Computed values

1. monoclinic Hg$_{2}$PdK$_{2}$Cl$_{8}$ [C2/m]: r2SCAN meta-GGA mean atomic volume 27 A^3/atom
2. monoclinic SnY$_{2}$GeO$_{7}$ [Cm]: DFT (PBEsol) mean atomic volume 15 A^3/atom
3. davemaoite (CaSiO$_{3}$) [Pm$\bar{3}$m], at 9 GPa: HSE06 hybrid DFT mean atomic volume 9 A^3/atom; vs observed: CaSiO3 (P-1) at ambient pressure: volume = 12.56 Å³/atom (diffraction)
4. Ga2TaBiO8 [Cmmm], at 6 GPa: vdW-DF-C09 mean atomic volume 11 A^3/atom
5. hexagonal Ru$_{2}$Ta [P6$_{4}$22]: LAK mean atomic volume 16 A^3/atom
6. triclinic C$_{24}$H$_{18}$N$_{6}$ [P$\bar{1}$], at 0.5 GPa: r²SCAN+D3(BJ) mean atomic volume 9 A^3/atom; vs observed: C24H18N6 (P-1) at ambient pressure: volume = 10.20 Å³/atom (298 K, diffraction)
7. tetragonal RuLuCa$_{2}$O$_{6}$ [P4/mmm]: r2SCAN meta-GGA mean atomic volume 13 A^3/atom
8. tetragonal Y$_{2}$SbO$_{2}$ [I4/mmm]: r2SCAN meta-GGA mean atomic volume 20 A^3/atom
9. Ni5RuWNb [#25]: r2SCAN meta-GGA mean atomic volume 12 A^3/atom
10. tetragonal Ag$_{5}$Ti$_{2}$ [I4/mmm], -1.5% uniaxial strain along [100]: r2SCAN meta-GGA mean atomic volume 17 A^3/atom
11. Mg2Ga [C2/m]: r2SCAN meta-GGA mean atomic volume 20 A^3/atom; vs observed: Mg2Ga (P-62c): volume = 20.15 Å³/atom (diffraction)
12. orthorhombic ZrTe$_{3}$ [Cmcm], at 4.5 GPa: vdW-DF mean atomic volume 29 A^3/atom; vs observed: ZrTe3 (P21/m) at ambient pressure: volume = 28.95 Å³/atom (293 K, diffraction)